Q: What does PET-OMat-S (machine-learned potential) give for molybdenum diarsenide (110) (space group C2/m) (film 6.1 angstroms in thickness)?
A: The surface energy γ is 1.07 J/m².

Q: What does SevenNet-l3i5 (machine-learned potential) give for Sr3Mg3Sn2O (space group P1)?
A: The E_f is -0.86 eV/atom.

Task: estimate the MACE-MPA-0+D3(BJ) (machine-learned potential) result for Sn2ZnO3 (space group Pmmn) (remark: without LO-TO splitting).
Answer: highest Γ-point phonon frequency 519 cm⁻¹

Task: estimate the TM result for hafnium dodecaboride (001) (space group Fm-3m) (film 7.3 angstroms in thickness).
Answer: surface energy γ 4.18 J/m²

Task: estimate the LDA result for a nanosheet of rhombohedral chromium trichloride (number of layers: 1).
Answer: calculated band gap 1.55 eV
In experiments on CrCl3 (2D monolayer of edge-sharing CrCl6 octahedra, R-3), the band gap is 2.68 eV (monolayer, film, 4.3 K, scanning tunnelling spectroscopy).

Task: estimate the r2SCAN+D3(BJ) result for O-site N (N_O) (next to 2 W) in IrWO5 (space group Amm2) (10% N doping).
Answer: mean density of states in a window of roughly ±0.4 eV centred on EF 0.192 states/eV per atom

Q: What does r²SCAN give for CoNi (space group P-6m2)?
A: The calculated band gap is 0.00 eV.

Task: estimate the HSE result for MnPd2Ga (100) (space group I4/mmm) (film 7.9 angstroms in thickness).
Answer: net magnetization 1.23 Bohr magnetons per atom

Q: What does SevenNet-0 (machine-learned potential) give for ordered Hg0.5Zn0.5O (space group R-3m)?
A: The volume per atom is 14.2 A^3/atom.

Q: What does HSE give for Zr5RuCo4 (110) (space group P4/mmm) (film 9.0 angstroms in thickness)?
A: The mean density of states in a window of roughly ±0.2 eV centred on EF is 0.514 states/eV per atom, the electron spin polarization in an energy window around EF is 7.14 % and the maximum spin magnetic moment on a single atom is 1.762 Bohr magnetons.

Task: estimate the r²SCAN result for O-site N (N_O) (1-fold site) in a sheet of copper(II) sulfate (on 1 of 16 sublattice sites) (remark: not the ground state; doubtful).
Answer: ionization potential 7.85 eV

Q: What does v2-sregTM give for Y2Co3Ge (space group P6_3/mmc)?
A: The mean density of states in a window of roughly ±0.4 eV centred on EF is 1.163 states/eV per atom.

Task: estimate the HSE result for Cu-site Ni (Ni_Cu) in chalcopyrite copper indium diselenide (space group I-42d) (10% Ni doping).
Answer: calculated widest DOS gap near the Fermi level EF 0.554 eV, calculated gap between the highest occupied and lowest unoccupied levels 0.554 eV and maximum spin magnetic moment on a single atom 0.932 Bohr magnetons
Experimentally, undoped CuInSe2 (chalcopyrite, I-42d) has a band gap of 1.05 eV.

Task: estimate the r²SCAN result for Sc2Ni2Si (010) (space group C2/c) (film 7.5 angstroms in thickness).
Answer: mean NN distance 2.416 Å, film thickness (nucleus to nucleus) 6.257 Å and minimum nearest-neighbour distance 2.254 Å

Q: What does GGA-PBEsol give for a neutral Ca vacancy in Rb2SrCaAs2 (space group P-4m2) (24-atom cell, from the pure elements)?
A: The energy of formation is 3.71 eV.

Task: estimate the SevenNet-0 (machine-learned potential) result for NiCu4Al2 (010) (space group Cm) (film 7.1 angstroms in thickness).
Answer: surface energy γ 1.54 J/m²

Q: What does r²SCAN give for the (10-10) surface of RbTlI2 (space group R-3m) (8.7 Å film)?
A: The ionization potential is 5.35 eV.

Task: estimate the HSE result for AgZnPS4 (space group I-4).
Answer: electron band mass 0.32 m_0

Task: estimate the r²SCAN result for SnGe2Si4 (space group Cm).
Answer: calculated widest DOS gap near the Fermi level EF 0.326 eV and calculated gap between the highest occupied and lowest unoccupied levels 0.326 eV

Task: estimate the HSE result for Sn-site Ge (Ge_Sn) (site 1 of 2) in InSn3Te4 (space group P4/mmm) (on 1 of 12 sublattice sites).
Answer: mean density of states in a window of roughly ±0.4 eV centred on EF 0.205 states/eV per atom

Task: estimate the LDA result for Co5Te6 (space group R-3) (remark: doubtful: it includes the strain energy of another functional's geometry).
Answer: E_f -0.04 eV/atom

Q: What does HSE give for a neutral O vacancy (V_O) in YSO (space group Cmce) (36 atoms per supercell)?
A: The mean radial shift ⟨Δr⟩ of the defect's first neighbours (negative if inward) is 0.043 Å and the maximum host-atom displacement is 0.063 Å.

Q: What does rev-vdW-DF2 give for InGaNAs (space group Cm) (remark: doubtful: it includes the strain energy of another functional's geometry)?
A: The E_f is 0.04 eV/atom.

Q: What does vdW-DF2 give for a (100)-cut slab of AuCu2In4 (around 11 Å in thickness, indices relative to the ordered structure's axes, outermost In exchanged for Ag) (remark: doubtful)?
A: The mean density of states in a window of roughly ±0.2 eV centred on EF is 0.428 states/eV per atom.

Task: estimate the SOGGA result for Zn-site Cd (Cd_Zn) (12-fold site) in Mg7YZn5 (space group C2) (on 1 of 10 sublattice sites).
Answer: mean density of states in a window of roughly ±0.4 eV centred on EF 0.330 states/eV per atom

Task: estimate the HSE result for MgLaPd2 (space group R-3m).
Answer: mean density of states in a window of roughly ±0.4 eV centred on EF 0.387 states/eV per atom

Task: estimate the HSE result for Ti4FeRh (110) (space group P4/mmm) (film 6.4 angstroms in thickness).
Answer: work function Φ 4.14 eV

Q: What does GGA-PBEsol give for Ta2VO6 (space group C2/m)?
A: The maximum spin magnetic moment on a single atom is 2.203 Bohr magnetons.

Q: What does GGA-PBEsol give for C-site Si (Si_C) in YMn2Al2C (space group P4/mmm) (on 1 of 4 sublattice sites)?
A: The substitutional energy is -0.34 eV.

Task: estimate the r2SCAN+SOC result for Ta5Nb4Pd (space group P4/mmm).
Answer: E_f -0.05 eV/atom

Task: estimate the r2SCAN+rVV10 result for a nanosheet of CrClBr2 (space group C2/m) (number of layers: 1).
Answer: ionization potential 7.05 eV

Task: estimate the LDA result for MgSc3Au2 (101) (space group P4/mmm) (film 13.0 angstroms in thickness).
Answer: mean density of states in a window of roughly ±0.2 eV centred on EF 1.098 states/eV per atom